Crystal, Symmetry, Case, Method, Remark, Result, expt.
UNiGa5, P4/mmm, -, DFT (r2SCAN), not the ground state; doubtful, volume 17.4 Å3/atom, volume = 17.32 Å³/atom (diffraction)
AlSnIr2Fe2Ti2, "P-4m2, no. 115", "-3% strain along the [110] axis, no transverse cell relaxation", DFT (r2SCAN), -, mean density of states in a window of roughly ±0.2 eV centred on EF 0.271 states/eV per atom; DOS spin polarization near EF 85.71 %; largest on-site spin moment 0.913 μB; energy relative to the unstrained structure 12.35 meV per atom; σ_uniaxial (tensile > 0) -10.37 GPa, -
Ba5As2OSe, "P4/mmm, no. 123", -, MACE-MPA-0 (machine-learned potential), -, heat of formation -1.58 eV per atom, -
TaBa2O4, "I4/mmm, no. 139", "ε_[001] = +0.8%, uniaxial", DFT (PBEsol), -, volume 15.7 Å3/atom, -
In2FeCo9N3, P-3m1, -, PBEsol+SOC, -, mean density of states in a window of roughly ±0.4 eV centred on EF 0.807 states/eV per atom; largest on-site spin moment 3.092 μB; maximum absolute local orbital moment 0.067 μB, -
BaHSeBr, "P63mc, no. 186", -, DFT (PBEsol), -, elastic tensor component C44 10.43 GPa, -
TiScNa2O4, "P2/m, no. 10", "(001) biaxial strain, ε = +1.6%", DFT (r2SCAN), doubtful, energy relative to the unstrained structure 5.071 meV per atom, -
V5B6, "Cmmm, no. 65", "(001) biaxial strain, ε = +2.4%", DFT-LDA, -, calculated band gap Eg 0.00 eV, -
double perovskite DyBa2SbO6, -, -, DFT (r2SCAN), -, magnetic moment 0.50 Bohr magnetons per atom, -
TiW2S5Te, "Cm, no. 8", -, HSE06+D3, -, calculated minimum direct band gap 0.853 eV, -
Ti2ZrBa3O9, "P-3m1, no. 164", -, hybrid DFT (HSE06), doubtful: it includes the strain energy of another functional's geometry, heat of formation -3.34 eV per atom, -
GaIr2Mn2Ti2Si, "C222, no. 21", ↑↑ spin arrangement, SOGGA11, -, mean density of states in a window of roughly ±0.4 eV centred on EF 0.839 states/eV per atom; DOS spin polarization near EF -33.75 %; largest on-site spin moment 0.406 μB, -
Zr6MoWN12, Cm, +1.5% uniaxial strain along [010], DFT (r2SCAN), -, volume 12.6 Å3/atom, -
Al3Ga4N4As3, "Imm2, no. 44", -, DFT (PBEsol), -, "mean density of states in a window of roughly ±0.4 eV centred on EF 0.095 states/eV per atom; G_VRH 58.37 GPa; aggregate Young's modulus Y (VRH) 150.8 GPa; Poisson's ratio νH in the Hill approximation 0.292; hardness (Vickers, empirical estimate) 8.814 GPa; polycrystalline longitudinal elastic wave velocity vl 6.267 km/s", -
In3Al3As4Sb2, Cm, -, DFT (r2SCAN), -, heat of formation -0.37 eV per atom, -
AgHSe, "Cc, no. 9", -, PET-OMAD-S (machine-learned potential), doubtful: the cell is unstable against strain in DFT, bulk modulus K 27 GPa, -
MnZr2Mg2, "I4/mmm, no. 139", "ε_[110] = -2%, uniaxial", mBEEF, -, mean density of states in a window of roughly ±0.2 eV centred on EF 0.713 states/eV per atom, -
cerium fluorosulfide, "P4/nmm, no. 129", -, DFT (r2SCAN), doubtful: it includes the strain energy of another functional's geometry, heat of formation -3.29 eV per atom, -
C7H7NO3Te, "P-1, no. 2", -, HSE06+D3, -, volume 10.9 Å3/atom, -
C15 Ni2Y, -, -, LDA (VWN), -, mean density of states in a window of roughly ±0.2 eV centred on EF 0.509 states/eV per atom, -
CaRhIn2, Cmcm, -, SevenNet-l3i5 (machine-learned potential), -, bulk modulus K 66 GPa, -
NbSiC2, P63mc, -, PET-OMAD-S (machine-learned potential), -, lowest q = 0 optical phonon frequency ν_opt (minus sign if imaginary) 78.97 cm-1, -
CuNi2Sb, "P4/mmm, no. 123", -, DFT (r2SCAN), -, bulk modulus K 164 GPa, -
In2Hf3, "R-3m, no. 166", -, DFT-LDA, -, volume 20.4 Å3/atom, -